Calculated properties

monoclinic YBiO4 [P2_1/c] was studied in r2SCAN meta-GGA, where its compression modulus equals 150 GPa.

Within r2SCAN meta-GGA, tetragonal SrN2 [I4/mmm] is found to have a compression modulus of 75 GPa. In the lab, it shows a bulk modulus of 78 GPa (298 K, synchrotron powder XRD in a diamond-anvil cell).

rhombohedral Rb2Ba(CO3)2 [R-3m] was studied in r2SCAN+rVV10, where its compression modulus equals 45 GPa.

Within r2SCAN+U, monoclinic CoP2O7 [P2_1/c] is found to have a compression modulus of 88 GPa.